First-principles data

| crystal | space group | functional | remark | result | observed |
|---|---|---|---|---|---|
| fluorite cadmium fluoride | Fm3̄m | GGA-PBEsol | doubtful | mean Grüneisen parameter at 300 K 2.029 | Grüneisen parameter = 2.45 |
| spinel zinc thioaluminate | - | PBEsol+D3 | - | volume 17.4 Å³/atom | volume = 17.88 Å³/atom (diffraction) |